Computed values

Task: estimate the GLLB-SC result for zinc-blende boron phosphide in #216.
Answer: electron effective mass 0.32 m₀
Experiment gives it an electron mass of 0.67 m_e (zincblende, 300 K).

Task: estimate the rVV10 result for AtBr2Cl in Cmc21 (remark: doubtful: it relaxed to a cell whose proportions differ from the given one's by over 8%).
Answer: ΔH_f -0.50 eV per atom

Q: What does mBEEF give for intermetallic Fe6PtPd in #225 (+1.5% uniaxial strain along [001])?
A: The electronic density of states near the Fermi level (within about 0.2 eV) is 0.989 states/eV per atom, the electron spin polarization in an energy window around E_F is -70.34 %, the maximum atom-resolved spin moment is 3.027 μ_B, the elastic strain energy is -0.807 meV atom⁻¹ and the applied uniaxial stress (σ > 0 for tension) is -1.368 GPa.

Task: estimate the PET-OMAD-S+D3(BJ) (machine-learned potential) result for Sb4TeSe3I4 in #156.
Answer: single-crystal elastic constant C44 16.16 GPa and Poisson's ratio (Voigt–Reuss–Hill average) 0.290

Q: What does hybrid DFT (HSE06) give for palmierite-type Nb2Ba3O8 (-0.5% biaxial strain in the (0001) plane)?
A: The calculated energy band gap is 6.17 eV.

Task: estimate the DFT-LDA result for C4H8N10O8 in #2 (at 1 GPa) (remark: doubtful).
Answer: directional harmonic mean hole mass ⟨1/m_h*⟩⁻¹ 5.311 m₀

Q: What does rev-vdW-DF2 give for Mo3SnSe2Te6 in #156?
A: The electronic density of states near the Fermi level (within about 0.4 eV) is 0.278 states/eV per atom.

Task: estimate the DFT (r2SCAN) result for Si in Ia-3 (-1.5% uniaxial strain along [110]).
Answer: average volume per atom 18.2 Å3/atom
When unstrained Si (Ia-3) is measured, the volume is 18.26 Å³/atom (diffraction).

Task: estimate the HSE06+D3(BJ) result for SnPtS2Se2 in Pm (on the lattice of TiPtS2Se2).
Answer: calculated smallest direct gap 1.418 eV

Q: What does LDA (VWN) give for intermetallic PtAu4Zn4 in #139?
A: The electronic density of states near the Fermi level (within about 0.2 eV) is 0.342 states/eV per atom.

Q: What does DFT-LDA give for Ca4Se3 in R-3m?
A: The calculated energy band gap is 0.00 eV.

Task: estimate the DFT (r2SCAN) result for La3FeAl2O9 in Cmmm.
Answer: maximum atom-resolved spin moment 4.125 μ_B

Q: What does HSEsol give for the cobalt aluminum silicide Co6Al5Si in #65?
A: The electronic density of states near the Fermi level (within about 0.4 eV) is 0.280 states/eV per atom, the electron spin polarization in an energy window around E_F is 27.82 % and the maximum atom-resolved spin moment is 0.739 μ_B.

Task: estimate the DFT (PBEsol) result for intermetallic Ru4NiRh3Co6 in #6.
Answer: electronic density of states near the Fermi level (within about 0.4 eV) 1.284 states/eV per atom, electron spin polarization in an energy window around E_F -22.96 % and maximum atom-resolved spin moment 1.849 μ_B

Task: estimate the BEEF-vdW result for the strontium titanium nickel arsenide SrTiNiAs2 in #5 (remark: doubtful: it includes the strain energy of another functional's geometry).
Answer: ΔH_f -0.76 eV per atom

Task: estimate the v2-sregTM result for Ir3Te4 in R-3m.
Answer: electronic density of states near the Fermi level (within about 0.2 eV) 0.923 states/eV per atom

Q: What does optB88-vdW give for PbGe6Se3Te4 in #160 (remark: doubtful: it includes the strain energy of another functional's geometry)?
A: The ΔH_f is -0.20 eV per atom.

Q: What does DFT (PBEsol) give for Si8C2SnGe5 in #42 (+2.25% shear strain between [100] and [010])?
A: The electronic density of states near the Fermi level (within about 0.4 eV) is 0.169 states/eV per atom, the elastic strain energy is 1.153 meV atom⁻¹ and the shear stress τ is 0.873 GPa.

Task: estimate the DFT (PBEsol) result for intermetallic Mg2La3Sn in #65 (+2.4% uniaxial strain along [010]).
Answer: average volume per atom 29.8 Å3/atom

Q: What does hybrid DFT (HSE06) give for MoCo3Si4 in R3?
A: The electronic density of states near the Fermi level (within about 0.2 eV) is 0.255 states/eV per atom.

Q: What does optPBE-vdW give for the scandium oxide Sc4O in #64 (+1.2% shear strain between [001] and [010])?
A: The calculated energy band gap is 0.00 eV.

Task: estimate the PET-MAD-S 1.6 (machine-learned potential) result for BeCd2S2Se in #44 (remark: without LO-TO splitting).
Answer: highest optical phonon frequency at Γ 556 cm^-1

Q: What does HSEsol give for intermetallic Ta15Co in #65?
A: The calculated energy band gap is 0.00 eV.

Q: What does LDA (VWN) give for intermetallic HfFeNi6 in #123?
A: The calculated energy band gap is 0.00 eV.